First-principles data

Pt4Te (P-421c) by MS-PBEl → mean atomic volume 17.0 A^3/atom
H8Mn3P2O12 (P21/c) by DFT-HSE06 (remark: not the ground state) → lowest optical phonon frequency at Γ (imaginary shown as negative) 71.36 cm⁻¹
Co5PdNi2 (R3m), at 15 GPa by DFT-r2SCAN → density of states N(E) averaged over approximately E_F ± 0.2 eV 0.873 states/eV per atom, spin polarization around the Fermi energy -68.97 %, maximum local spin moment 1.946 μB
NbMnSr2O6 (Fm-3m) by HLE17 → net magnetization 0.40 μB/atom
carbon ditelluride (P42/mnm), at 0.5 GPa by PBEsol+D3(BJ) (remark: doubtful: the gap is so narrow that the bands may be inverted) → hole conductivity effective mass (directional harmonic mean) 0.595 m₀
Mo4HfSiN2 (P-6m2) by DFT-PBEsol → formation enthalpy -0.23 eV atom⁻¹
C18H22As2O4 (P-1) by rVV10 → electron band mass 2.84 m₀
chalcopyrite cadmium silicon phosphide, +1.5% biaxial strain in the (001) plane by RS-DDH → calculated lowest direct bandgap 1.804 eV [observed: unstrained CdSiP2 (I-42d): smallest direct gap 2.65 eV (298 K)]
MgIrNiIn (F-43m) by DFT-r2SCAN → mean atomic volume 15.2 A^3/atom
TaCaBa2O6 (C2/m), +1% biaxial strain in the (001) plane by MACE-MPA-0 (machine-learned potential) → strain energy per atom 1.518 meV per atom, average in-plane stress (tensile positive) 1.522 GPa
InZr4SiC2 (P-6m2) by DFT-r2SCAN → density of states N(E) averaged over approximately E_F ± 0.2 eV 0.360 states/eV per atom
CrRhTlO6 (P312) by DFT-PBEsol → mean atomic volume 11.5 A^3/atom
Sn3TeSe5 (R3) by rev-vdW-DF2 → mean atomic volume 27.2 A^3/atom
vanadyl arsenate (P4/nmm), on the lattice of VPO5 by DD-RSH-CAM → E_onset (α = 10 μm⁻¹) 5.899 eV, reflectance R at λ = 589 nm 10.47 %, refractive index at 589 nm 1.957, extinction coefficient k at 589 nm 0.000, refractive index at 193 nm 2.657, extinction coefficient k at 193 nm 0.274
RuTa (P4/mmm), at 12 GPa by MACE-MPA-0 (machine-learned potential) → mean atomic volume 15.2 A^3/atom [observed: RuTa (P4/mmm) at ambient pressure: volume 15.79 Å³/atom (diffraction)]
ordered Sr0.5Ca0.5AuAl (P-3m1) by PET-OMat-S (machine-learned potential) → bulk modulus 42 GPa
KSbSeTe (R3m) by LAK → calculated energy band gap 1.12 eV
RhLa2CaO6 (R-3), -2.25% biaxial strain in the (0001) plane, other dimensions held by PET-OMat-S (machine-learned potential) → strain energy per atom 13.36 meV per atom, average in-plane stress (tensile positive) -7.197 GPa
Zr2TaNbGe2 (Immm), +1.2% biaxial strain in the (001) plane by DFT-r2SCAN → strain energy per atom 5.213 meV per atom, average in-plane stress (tensile positive) 3.693 GPa
alpha-cadmium diphosphide, +2% biaxial strain in the (100) plane, other dimensions held by HSE12 → calculated lowest direct bandgap 2.512 eV [observed: unstrained CdP2 (P43212): band gap 2.02 eV (single crystal, 293 K)]
xenon (P63/mmc), at 4 GPa by PBEsol+D3 → mean atomic volume 40.0 A^3/atom
Ru2Ir3Cr (Amm2) by DFT-PBEsol → density of states N(E) averaged over approximately E_F ± 0.2 eV 0.754 states/eV per atom
HfTa2SiC4 (P3m1) by r2SCAN-L → mean atomic volume 13.6 A^3/atom
Al4Co2TaTi (Pmm2) by PET-OMat-S (machine-learned potential) → polycrystalline shear modulus in the Voigt-Reuss-Hill approximation 57.26 GPa, modulus of elasticity (Hill average) 151.1 GPa, ν_H 0.319, longitudinal sound velocity v_l (polycrystalline) 5.726 km/s, transverse elastic wave velocity in the polycrystal 2.950 km/s, Debye temperature from elastic constants 404.8 K
Ca4AgAu2Bi (R-3m) by DFT-r2SCAN → calculated energy band gap 0.00 eV
CuPd4Se (C2/m) by DFT-PBEsol → density of states N(E) averaged over approximately E_F ± 0.2 eV 0.618 states/eV per atom, polycrystalline shear modulus in the Voigt-Reuss-Hill approximation 36.44 GPa, modulus of elasticity (Hill average) 102.0 GPa, ν_H 0.399, longitudinal sound velocity v_l (polycrystalline) 4.479 km/s, transverse elastic wave velocity in the polycrystal 1.834 km/s
L12 Pt3Co, -1.5% uniaxial strain along [110] by MEAM (force field) → strain energy per atom 2.310 meV per atom, tension-positive uniaxial stress -3.551 GPa
ordered Ga0.2Al0.8As0.2Sb0.8 (Imm2), at 4 GPa by DFT-r2SCAN → electron band mass 0.18 m₀
ordered Sc0.4In0.2Ga0.4N (P-1), P-1 order with 56% unlike pairs by DFT-PBEsol → formation enthalpy -0.82 eV atom⁻¹
Mg2Ag3Cd3 (P-6m2), +1.6% uniaxial strain along [1-100] by DFT-r2SCAN → unit cell dimension a 6.103 Å, cell length c 4.775 Å, mass per unit volume 7.728 g/cm3, mean nearest-neighbour distance 2.956 Å, minimum first-shell distance around Mg 2.946 Å, largest Mg–ligand distance in the first coordination shell 3.063 Å
SrCaNi8Sn4 (I422), +2.4% biaxial strain in the (110) plane by DFT-HSE06 → density of states N(E) averaged over approximately E_F ± 0.4 eV 0.412 states/eV per atom
Pt2CoSc3 (P4/mmm), +0.75% biaxial strain in the (001) plane by DFT-PBEsol (remark: doubtful) → net magnetization 0.06 μB/atom